Calculated properties

| compound | symmetry | case | theory | remark | result | lab value |
|---|---|---|---|---|---|---|
| AlB2 | P6/mmm | - | PBEsol | - | lattice constant a 2.997 Å; lattice constant c 3.265 Å | a = 3.005 Å (hexagonal) |
| calcium- and hafnium-codoped wurtzite AlN, with 8.33% and 8.33% of cation sites occupied, respectively | - | (0001) film, εxx = εyy = +3%, single SQS cell (Al40Ca4Hf4N48) | r²SCAN | not checked against measurements | lattice constant a 3.303 Å; lattice constant c 4.923 Å | - |
| rutile-structured TiO2 with Ti-site co-substitution of 1 Ga and 1 Ta per 8-f.u. supercell | - | minimum-energy configuration among those examined, no residual stress, sp. gr. Cm, rutile parent-cell axes (a ≤ b) | LDA | not checked against measurements | lattice constant a 4.570 Å; lattice constant b 4.570 Å; lattice constant c 2.941 Å; volume per formula unit 30.72 Å³; largest deviation of a cell angle from 90° 0.2 degrees | - |
| AlN (wurtzite), In content 8.33% of all cation sites, In in alternate (0001) layers only | - | Al44In4N48 supercell, cell shape and volume relaxed to zero stress | PBEsol | not checked against measurements | lattice constant a 3.146 Å; lattice constant c 5.050 Å | - |
| wurtzite AlN with In on 33.3% of the cation sites | - | (0001) film at +2% biaxial strain, one quasi-random Al32In16N48 cell | PBEsol | not checked against measurements | lattice constant a 3.311 Å; lattice constant c 5.167 Å | - |
| wurtzite AlN with Gd on 4.17% of the cation sites | - | stress-free, one quasi-random Al46Gd2N48 cell | HSE06 | not checked against measurements | lattice constant a 3.136 Å; lattice constant c 5.005 Å | - |
| GaPtSc | Pnma | lattice constants ordered as b < a < c | r²SCAN | - | lattice constant a 6.366 Å; lattice constant b 4.336 Å; lattice constant c 7.506 Å | a = 6.308, b = 4.334, c = 7.514 Å (Guinier powder XRD, on the paper's own axes) |
| boron-doped ZrO2 in the polar Pca2_1 phase, B on 12.5% of cation sites with compensating V_O on 3.12% of O sites | - | fully relaxed, single Zr28B4O62 SQS | PBEsol | not checked against measurements; the polar phase is strongly distorted | lattice constant a 5.235 Å; lattice constant b 5.113 Å; lattice constant c 5.019 Å | - |
| rutile cell of 8 TiO2 formula units with substitution of 1 Be for Ti and 2 F for O | - | minimum-energy configuration among those examined, no residual stress, sp. gr. Cm, rutile parent-cell axes (a ≤ b) | PBEsol | not checked against measurements | lattice constant a 4.595 Å; lattice constant b 4.643 Å; lattice constant c 2.922 Å; volume per formula unit 31.16 Å³; largest deviation of a cell angle from 90° 0.5 degrees | - |
| rutile-structured TiO2 with 2 gallium substituted for titanium and 1 missing oxygen atom per 8 formula units | - | lowest-energy site configuration examined, film of (110) orientation biaxially strained to +2%, P1 space group, axes as in ideal rutile with b ≥ a | PBEsol | not checked against measurements; for one orientation of the dopants | lattice constant a 4.603 Å; lattice constant b 4.611 Å; lattice constant c 3.028 Å; volume per formula unit 32.13 Å³; largest deviation of a cell angle from 90° 0.2 degrees | - |
| K | Im-3m | - | RPBE | - | lattice constant a 5.439 Å | a = 5.225 Å (bcc, low temperature, samples possibly strained) |
| rutile-structured TiO2 with 2 yttrium substituted for titanium and 1 missing oxygen atom per 8 formula units | - | lowest-energy configuration found, (001) film under -2% biaxial strain, space group Imm2, ideal rutile axes with a ≤ b | r2SCAN+rVV10 | not checked against measurements | lattice constant a 4.651 Å; lattice constant b 4.651 Å; lattice constant c 3.189 Å; volume per formula unit 34.30 Å³; largest deviation of a cell angle from 90° 6.1 degrees | - |